Computed values

cubic CsF$_{3}$Pb (Pm-3m) (-1% uniaxial strain along [111]) was studied in MACE-MPA-0 (machine-learned potential), where its volume per atom equals 23.6 Å^3/atom. When unstrained CsF3Pb (Pm-3m) is measured, the volume is 22.12 Å³/atom (diffraction).
Co$_{2}$CuGe$_{2}$ (Pmma) was studied in MACE-MPA-0 (machine-learned potential), where its volume per atom equals 12.9 Å^3/atom.
Within PET-MAD-S 1.6 (machine-learned potential), Ga4AlAs2Sb3 (R3m) is found to have a volume per atom of 26.6 Å^3/atom.
GaIn$_{2}$Sb$_{3}$ (Imm2) (-0.8% uniaxial strain along [010]) was studied in DFT-PBE, where its volume per atom equals 34.6 Å^3/atom.
Within r2SCAN+D3(BJ), AlAs$_{2}$B$_{4}$N$_{3}$ (Cm) is found to have a volume per atom of 13.3 Å^3/atom.
Within RPBE, NbP (I41md) (-3% biaxial strain in the (110) plane) is found to have a volume per atom of 15.5 Å^3/atom.
Within DFT (LDA), h-BN (P63/mmc) (+0.75% biaxial strain in the (0001) plane) is found to have a volume per atom of 8.9 Å^3/atom. As measured, unstrained BN (P63/mmc) has a volume of 9.04 Å³/atom (diffraction).
HfO$_{2}$ (P3$_{1}$21) was studied in PET-MAD-S 1.6 (machine-learned potential), where its volume per atom equals 21.6 Å^3/atom. Experiment gives HfO2 (P21/c) a volume of 11.53 Å³/atom (diffraction).
Within PET-OMat-S (machine-learned potential), Fe$_{2}$MnNi$_{8}$Pd (P4mm) (-0.75% uniaxial strain along [001]) is found to have a volume per atom of 11.5 Å^3/atom.
Within SevenNet-0 (machine-learned potential), AlGaNSb (Pmm2) (remark: doubtful: it relaxed to a cell whose proportions differ from the given one's by over 8%) is found to have a volume per atom of 18.9 Å^3/atom.
Within DFT-r2SCAN, Co$_{5}$NiTi$_{4}$ (P4/mmm) (remark: doubtful) is found to have a volume per atom of 12.9 Å^3/atom.
Within MS2, CrN$_{3}$Sr$_{2}$ (P-1) (at 6 GPa) is found to have a volume per atom of 14.7 Å^3/atom. Experimentally, CrN3Sr2 (P-1) at ambient pressure has a volume of 15.60 Å³/atom (173 K, diffraction).
O$_{8}$TiV$_{2}$Zr (C222) (-1.5% uniaxial strain along [100]) was studied in DFT-PBEsol, where its volume per atom equals 11.6 Å^3/atom.
SiO2 (P6222) was studied in revPBE, where its volume per atom equals 14.2 Å^3/atom. As measured, it has a volume of 13.23 Å³/atom (diffraction).
cubic O$_{2}$Zr was studied in DFT-PBE, where its volume per atom equals 11.2 Å^3/atom. As measured, it has a volume of 10.99 Å³/atom (diffraction).
Within DFT (LDA), Cs$_{2}$FeGaS$_{4}$ (C2) (+3% biaxial strain in the (001) plane) is found to have a volume per atom of 28.7 Å^3/atom.
Within DFT-PBEsol, GeNiPt$_{3}$Si$_{3}$ (Pm) (at 8 GPa) is found to have a volume per atom of 13.9 Å^3/atom.
Within vdW-DF-cx, ZnGeN2 (P-6m2) (at 1 GPa) is found to have a volume per atom of 12.4 Å^3/atom. When ZnGeN2 (Pna21) at ambient pressure is measured, the volume is 11.40 Å³/atom (diffraction).
Within DFT-PBE, BCr$_{2}$P$_{2}$V$_{2}$ (P-62m) is found to have a volume per atom of 11.7 Å^3/atom.
Within DFT-PBEsol, Co$_{2}$GeSi (P2$_{1}$) (+1.2% uniaxial strain along [001]) is found to have a volume per atom of 11.3 Å^3/atom.
InGaAsSb (Pmm2) was studied in PET-OMAD-S (machine-learned potential), where its volume per atom equals 28.4 Å^3/atom.
Within SevenNet-0 (machine-learned potential), HfMoNi (Imma) (-1.5% biaxial strain in the (001) plane) is found to have a volume per atom of 16.0 Å^3/atom.
Ge$_{4}$Ni$_{3}$Pt (Pmc2$_{1}$) (+1.5% uniaxial strain along [100]) was studied in WC, where its volume per atom equals 14.1 Å^3/atom.
Within PBE+U, Ga$_{3}$GdIr$_{2}$ (Cmcm) is found to have a volume per atom of 17.9 Å^3/atom.
Within DFT-PBE, NTaV (P4/nmm) is found to have a volume per atom of 11.7 Å^3/atom.
Within DFT-PBEsol, HgTe$_{2}$Zn (P-4m2) is found to have a volume per atom of 31.0 Å^3/atom.
Within PBE+U, Cu2AlGaO4 (P-3m1) is found to have a volume per atom of 10.8 Å^3/atom.
MoNbSi$_{8}$W$_{2}$ (P2/m) (+1.5% biaxial strain in the (010) plane) was studied in DFT (LDA), where its volume per atom equals 13.7 Å^3/atom.
Within DFT-PBEsol, ZrSnSi2O8 (Immm) is found to have a volume per atom of 10.1 Å^3/atom.
Within LDA+U, GdIn3 (Pm-3m) is found to have a volume per atom of 23.3 Å^3/atom.
Within PET-OMat-S (machine-learned potential), Al$_{4}$As$_{2}$NP (P-42m) is found to have a volume per atom of 18.8 Å^3/atom.
Within DFT-PBEsol, CdMgS$_{2}$ (R3m) (-1.5% biaxial strain in the (10-10) plane) is found to have a volume per atom of 23.3 Å^3/atom.